Simulation summary

## tetradymite-type Sb2SeTe2, shear strain of +4.5% between the [1-100] and [0001] directions
optPBE-vdW results
remark: doubtful: the gap is so narrow that the bands may be crossed or inverted
calculated Eg^dir: 0.049 eV
observed: unstrained Sb2SeTe2 (R-3m): band gap 0.34 eV (296 K, optical transmission)